First-principles data

crystal	symmetry	system	observed	theory	remark	result
BaLa4Ti4O15	P3c1	-	-	a calculation of effective masses (r²SCAN on HSE06's structure, without spin-orbit coupling)	-	effective electron mass m_n* in the direction of lowest mass 2.46 m_0; electron effective mass for density of states calculations 10.33 m_0; splitting between the lowest and next conduction bands at the conduction band minimum 0.00 eV; closest approach in energy of the next band to the lowest conduction band in the vicinity of the CBM 0.00 eV; energy of the lowest opposite-spin conduction state above the conduction band minimum 0.00 eV; average hole effective mass 5.88 m_0
Zn3TeS2	Fdd2	-	-	HSE06	-	calculated E_g (direct) 2.59 eV
BaMnV2O8	C2/c	-	-	r²SCAN+U	the magnetic order is undecided	site magnetic moment (max.) 2.55 μ_B; μ_0M_s 0.20 T; magnetic energy difference ΔE = E_other − E_FM (lowest-energy other order) 0.0 meV per magnetic atom
La2IrCu3	R-3m	spin-orbit: if heavy	-	the bands' velocities (r²SCAN, with PBEsol's spin-orbit correction)	-	ħω_p (r²SCAN) 3.85 eV
trigonal yttrium oxide sulfide	-	-	-	r2SCAN	-	formation energy -3.52 eV per atom
Na6SrBr8	Fm-3m	temperature: 300, grain: 20	-	Boltzmann equation in PBEsol	-	PBEsol-BTE average phonon linewidth normalized by frequency at 300 K 8.86 %
RbSnS3	P-1	-	-	ensemble Monte Carlo (on r²SCAN's valleys corrected by HSE06)	still rising where the simulation ends	peak drift velocity v_p of electrons 0.833 10⁷ cm/s
Bi3InTa4O16	P1	-	-	Boltzmann equation in r²SCAN	-	fractional contribution of intermode tunnelling to κ_ph at T = 300 K from the phonon Boltzmann equation in r2SCAN 37.63 %; lattice thermal conductivity anisotropy ratio κ_max/κ_min at 300 K (BTE, r2SCAN) 1.20; lowest directional κ_L at 300 K (r2SCAN, phonon BTE) 1.56 W/m·K; average relative linewidth ⟨Γ/ω⟩ at 300 K from the r2SCAN phonon Boltzmann equation 3.88 %; isotropic average of the lattice thermal conductivity at 300 K at the r2SCAN level 1.75 W/m·K
L12 TaRh3	Pm-3m	(111) surface	-	r2SCAN	-	surface energy 2.61 J/m^2
TaTc	Pm-3m	-	volume = 15.96 Å³/atom (diffraction)	r2SCAN	-	V/N 15.9 A^3/atom
thallium borohydride	P42/nmc	-	-	r²SCAN0	-	formation energy -0.09 eV per atom
Rb2VF5	P4/mmm	-	-	HSE06 with independent particles, at long wavelengths	-	Δn(ω→0) (IPA on HSE06 bands) 0.027; HSE06 independent-particle refractive index in the long-wavelength limit 1.42
Sr2Fe2O5	Ima2	-	-	derived from displacements and Berry phases for the dielectric response (r²SCAN+U)	-	average frequency of the IR-active modes 184 cm⁻¹
AuGeTe	Pmn21	-	-	r2SCAN	-	square root of the Fermi-surface average of v_F² 6.23 10⁵ m/s; plasma frequency along the a axis 4.86 eV; ω_p (E ∥ b) 1.01 eV; c-axis plasma frequency 3.66 eV
MgB	R-3m	-	-	r²SCAN+rVV10	-	density ρ 2.32 g/cm^3; signed distance to the hull of all other phases (positive above) 14 meV atom⁻¹; cohesive energy of the solid 4.18 eV per atom; DOS(E_F) 0.23 per eV per atom
Tl3Mn2F7	I4/mmm	(001)-oriented surface	-	r2SCAN	-	IP 4.18 eV
LaCoSb2	P4/nmm	-	-	PBEsol	-	modulus of rigidity (G) 42 GPa; elastic modulus (E) 106 GPa
Nb4NiBi2	I4/mcm	-	-	r2SCAN	-	formation energy -0.08 eV per atom
Cu2MgGeTe4	I-42m	-	-	r2SCAN	-	calculated E_g (direct) 0.39 eV
Zr3NbC	C2/m	-	-	linear response in r²SCAN	-	EPC constant λ 0.45
In4Sb2S9	P-3c1	-	-	r2SCAN	-	V/N 23.5 A^3/atom
HgIn4Te3	I4/mcm	-	-	HSE06	-	calculated band gap E_g 0.00 eV
Ga5P3Se3	Cc	temperature: 300, grain: 20	-	Boltzmann equation in r²SCAN+rVV10	-	average lattice thermal conductivity at 300 K from the Boltzmann transport equation with r2SCAN 9.49 W/m·K; lowest directional κ_L at 300 K (r2SCAN, phonon BTE) 5.84 W/m·K; lattice thermal conductivity anisotropy ratio κ_max/κ_min at 300 K (BTE, r2SCAN) 2.00; average relative linewidth ⟨Γ/ω⟩ at 300 K from the r2SCAN phonon Boltzmann equation 0.67 %; fractional contribution of intermode tunnelling to κ_ph at T = 300 K from the phonon Boltzmann equation in r2SCAN 1.42 %; average lattice thermal conductivity at 300 K for a grain size of 20 nm (r2SCAN+rVV10) 1.895 W/m·K
ordered Zr0.75Ti0.25O2	I-42m	-	-	HSE06	-	calculated E_g (direct) 5.26 eV; density ρ 5.67 g/cm^3; signed distance to the hull of all other phases (positive above) 34 meV atom⁻¹